| compound | space group | case | expt. | functional | remark | result |
|---|---|---|---|---|---|---|
| tetragonal NbZrSi2O8 | I-4m2 | +2.4% [001] uniaxial strain | - | GGA-PBEsol | - | mean transverse strain -0.780 % |
| Ge2SeTe | P21/m | - | - | LDA | - | volume 23.9 Å³ per atom |
| trigonal In4Se3S | P3m1 | - | - | PBE+D3(BJ) | - | computed smallest direct gap 0.447 eV |
| PtPd2 | Immm | - | - | GGA-PBE | - | volume 15.4 Å³ per atom |
| IrTe2 | C2/m | +2% biaxial strain in the (001) plane | unstrained IrTe2 (C2): volume = 23.77 Å³/atom (100 K, diffraction) | GGA-PBEsol | - | volume 24.0 Å³ per atom |
| tetragonal LiZn2Al2 | P4/nmm | - | - | PET-OMAD-S (machine-learned potential) | - | elastic constant C11 47.13 GPa; elastic constant C12 69.37 GPa; elastic constant C13 38.56 GPa; elastic constant C33 129.5 GPa; elastic constant C44 24.83 GPa |
| wurtzite copper(I) chloride | P63mc | +1% [1-100] uniaxial strain | - | PBE+D3(BJ) | - | energy relative to the unstrained cell 0.083 meV/atom; uniaxial stress, positive in tension 0.133 GPa |
| LaRu3Si2 | P6/mmm | started as P6/mmm | - | LDA | doubtful: it includes the strain energy of another functional's geometry | formation energy -0.63 eV per atom |
| orthorhombic SrCaAsBr | Pmm2 | with the lattice vectors of SrCaAsI | - | rev-vdW-DF2 | - | shear modulus (Hill average) 3.08 GPa; Young's modulus (Hill average) 8.64 GPa; Poisson's ratio (Hill average) 0.402; longitudinal speed of sound in a polycrystal 2.673 km/s; transverse speed of sound in a polycrystal 1.080 km/s |
| orthorhombic MgZr2O5 | Cmcm | - | - | GGA-PBEsol | doubtful | hole mass (harmonic mean over directions) 1.143 m_e |
| NbWSTe3 | P3m1 | - | - | r2SCAN+rVV10 | - | density of states within about 0.2 eV of the Fermi level 0.626 states/eV per atom |
| trigonal EuCd2As2 | P-3m1 | - | - | LDA (VWN) | - | largest spin moment on one atom 6.753 μB |